With DFT (r2SCAN), we obtain for alpha′-FeCo (remark: doubtful) a mean magnitude of the group velocity on the Fermi surface of 5.713 10⁵ m/s.
Calculations on zinc-blende CdTe (F-43m) (-4.5% uniaxial strain along [111], other dimensions held) with DFT-LDA yield a calculated VBM–CBM gap of 0.7 eV. Measurements on unstrained CdTe (β, F-43m) find a band gap of 1.44 eV (300 K).
Calculations on VTiBa2O6 (P4/mmm, no. 123) (+1% strain applied along the [001] axis) with SevenNet-0 (machine-learned potential) yield an energy difference ΔE with respect to the unstrained lattice of 0.531 meV atom⁻¹ and a σ (uniaxial, tension positive) of 1.090 GPa.
Calculations on SnZrTi2O8 (I-4, no. 82) (+1.2% strain applied along the [001] axis) with rigid-ion Morse (force field) yield an energy difference ΔE with respect to the unstrained lattice of 0.851 meV atom⁻¹ and a σ (uniaxial, tension positive) of 1.976 GPa.
With AM05, we obtain for Sc6InN7 (Immm) (-1.5% uniaxial strain along [010]) (remark: doubtful: the gap is so narrow that the bands may be inverted) a conduction-band effective mass of 0.26 m_0.
With HSE06@PBE, we obtain for MgCdCl4 (I-4, no. 82) a calculated VBM–CBM gap of 5.5 eV.
Calculations on Mn3CoFe3 (Cm, no. 8) with DFT (PBEsol) (remark: doubtful) yield a DOS within ~0.2 eV of E_F of 1.535 states/eV per atom.
Calculations on FeNi (R-3m, no. 166) (+2% uniaxial deformation along [11-20], cell otherwise fixed) with DFT (PBEsol) yield a magnetic moment of 1.6 μB/atom. Measurements on unstrained Fe0.5Ni0.5 (alloy, Fm-3m) find a saturation moment per atom of 1.65 μB (magnetisation).
Calculations on InScO3 (R3c, no. 161) (biaxial ε_∥ = +2%, (0001) plane) with DFT (PBEsol) yield a strain perpendicular to the (0001) plane of -1.992 %.
Calculations on NbAlPb2O6 (P4/mmm, no. 123) (+1.5% biaxial strain in (001), no Poisson relaxation) with DFT-LDA yield a mean nearest-neighbour distance of 2.082 Å, a smallest first-neighbour distance of aluminum of 1.901 Å and a largest Al–ligand distance in the first coordination shell of 1.987 Å.
Calculations on NiCoTiSi6 (I4mm, no. 107) (+4.5% strain applied along the [100] axis) with DFT (PBE) (remark: doubtful: the k-mesh, or the interpolation on it, may be too coarse) yield a DOS within ~0.2 eV of E_F of 0.359 states/eV per atom.
With DFT (PBE), we obtain for antiperovskite MgCNi3 (at 9 GPa) an atomic volume of 11 Å3/atom.
Calculations on GaBP2 (R3m) (-2% biaxial strain in the (0001) plane) with HSE06@PBE yield a calculated smallest valence-to-conduction band gap at the same k-point of 2.190 eV.
Calculations on PdPtGeSi (P4mm) with SevenNet-l3i5 (machine-learned potential) (remark: doubtful: it relaxed to a cell whose proportions differ from the given one's by over 8%) yield a Voigt–Reuss–Hill shear modulus of 19.93 GPa, a Hill-averaged Young's modulus of 57.18 GPa, a Poisson's ratio (Hill) of 0.434, an aggregate compressional wave velocity V_P of 4.005 km s⁻¹, a speed of sound (shear waves, polycrystal) of 1.365 km s⁻¹ and a Debye temperature from elastic wave velocities of 184.9 K.
With DFT (r2SCAN), we obtain for HfNbSr2O6 (P4/mmm, no. 123) (at 8 GPa) an atomic volume of 13 Å3/atom.
Calculations on TiTaNbIr9 (P4mm) with DFT (PBE) yield a DOS within ~0.4 eV of E_F of 0.494 states/eV per atom.